Within DFT (PBEsol), YAgSe2 (P212121, No. 19) (remark: without LO-TO splitting) is found to have a highest phonon wavenumber at q = 0 (without LO–TO splitting) of 225 cm-1.
WMoSi3C5 (R3m, No. 160) was studied in PET-OMat-S (machine-learned potential), where its G_H equals 84.77 GPa, its aggregate Young's modulus Y (VRH) equals 224.4 GPa, its elastic stiffness coefficient c11 equals 341.6 GPa, its elastic stiffness coefficient c12 equals 153.8 GPa, its elastic stiffness coefficient c13 equals 121.0 GPa and its elastic stiffness coefficient c33 equals 436.3 GPa.
Within r2SCAN+SOC, BaSnF6 (R-3m) (+2% uniaxial strain along [11-20], other dimensions held) is found to have an energy relative to the unstrained structure of 1.672 meV per atom and a stress along the uniaxial loading direction (positive for tension) of 1.687 GPa.
SiB6 (Pm-3m) was studied in r2SCAN meta-GGA (remark: without LO-TO splitting), where its highest phonon wavenumber at q = 0 (without LO–TO splitting) equals 1310 cm-1.
Within MEAM (force field), AlN (R3m, No. 160) is found to have an atomic volume of 10.4 A^3/atom. Experimentally, AlN (P63mc) has a volume of 10.43 Å³/atom (diffraction).
Within PET-OMat-S (machine-learned potential), Cu2HgBrCl2I (P1, No. 1) is found to have a lowest ω_opt(Γ) (< 0 if imaginary) of 30.74 cm-1.
Within MS1, CaIn3 (Pm-3m) is found to have a D(E) averaged from about 0.2 eV below to about 0.2 eV above E_F of 0.455 states/eV per atom.
Within r2SCAN meta-GGA, cubic ReO3 (Pm-3m, No. 221) (+1.5% strain along the [111] axis, no transverse cell relaxation) is found to have an ab-plane ρ × λ of 13.26 10⁻¹⁶ Ω m², a (ρλ)_c of 12.91 10⁻¹⁶ Ω m², an energy relative to the unstrained structure of 3.351 meV per atom and a stress along the uniaxial loading direction (positive for tension) of 5.352 GPa.
IrSnTe (P21/c) (-4.5% biaxial strain in the (001) plane, other dimensions held) was studied in PET-OMat-S (machine-learned potential), where its energy relative to the unstrained structure equals 90.39 meV per atom and its average in-plane stress (σ_xx + σ_yy)/2 (tensile > 0) equals -15.35 GPa.
Na3Sr3AsSb2 (P-62m, No. 189) was studied in DFT-LDA, where its lowest ω_opt(Γ) (< 0 if imaginary) equals 89.12 cm-1.
Within r2SCAN meta-GGA, rutile SnO2 (P42/mnm, No. 136) ((110) in-plane biaxial strain of -2%) is found to have a unit-cell edge length a of 4.738 Å, a length of lattice vector c of 3.144 Å, a density of 7.096 g/cm³, an average nearest-neighbor distance of 2.033 Å, a minimum first-shell distance around Sn of 2.016 Å and a longest Sn bond length in the first coordination shell of 2.068 Å. Experiment gives unstrained SnO2 (cassiterite, P42/mnm) a = 4.73, c = 3.18 Å. Experiment gives unstrained SnO2 (tetragonal, P42/mnm) a density of 6950 kg/m³, or 6.95 g/cm³ (293 K).
Within TASK, Cs4Sn3PbSb4 (P3m1, No. 156) ((10-10) in-plane biaxial strain of -1.6%) is found to have a calculated direct gap E_g,dir of 0.735 eV.
Na2ZnSiS4 (I-4, No. 82) (lattice fixed to that of Na2ZnSiSe4) was studied in DFT-LDA, where its calculated bandgap equals 2.50 eV.
Sr4Rh4PbSi3 (I4mm) was studied in PET-MAD-S 1.6 (machine-learned potential) (remark: doubtful: it relaxed to a cell whose proportions differ from the given one's by over 8%; without LO-TO splitting), where its highest phonon wavenumber at q = 0 (without LO–TO splitting) equals 334 cm-1.
Within DFT-LDA, W3Ir (Pm-3n) is found to have a lowest ω_opt(Γ) (< 0 if imaginary) of 89.76 cm-1.
ZrAgSn (I4mm, No. 107) was studied in HSE06 hybrid DFT, where its formation enthalpy equals -0.13 eV atom⁻¹.
Within PET-OMat-S (machine-learned potential), CaZrBi2 (R-3m) (-2.4% uniaxial strain along [1-100]) (remark: without LO-TO splitting) is found to have a highest phonon wavenumber at q = 0 (without LO–TO splitting) of 173 cm-1.
Within PET-MAD-S 1.6+D3(BJ) (machine-learned potential), InAl3Te4 (P63mc, No. 186) is found to have an elastic stiffness coefficient c44 of 10.51 GPa and a Poisson's ratio (Hill) of 0.233.
Within r2SCAN meta-GGA, Ba4Ca3ScSb4 (I-42m, No. 121) is found to have a formation enthalpy of -0.97 eV atom⁻¹.
Within DFT (PBEsol), Ca2PdSe (R-3m, No. 166) is found to have a bulk modulus of 49 GPa.
CrS2 (Pa-3, No. 205) was studied in TM, where its atomic volume equals 15.4 A^3/atom.
HgMgZn2SeTe3 (Pm, No. 6) was studied in MACE-MPA-0 (machine-learned potential), where its G_H equals 16.52 GPa, its aggregate Young's modulus Y (VRH) equals 43.54 GPa, its maximum zone-centre phonon frequency ω_max of the modelled cell equals 257.1 cm-1, its excess enthalpy over a mechanical mixture of Amm2 HgZn3SeTe3 and Amm2 HgMg3SeTe3 equals 16.55 meV per atom, its Poisson's ratio (Hill) equals 0.318 and its polycrystalline longitudinal sound velocity equals 3.365 km s⁻¹.
Cd4Zn3S6Se (R3m, No. 160) was studied in r2SCAN meta-GGA, where its formation enthalpy equals -0.84 eV atom⁻¹.
α-Ge3N4 (uniaxial strain ε = +1.2% along [11-20]) was studied in HSE06 hybrid DFT, where its calculated bandgap equals 3.70 eV.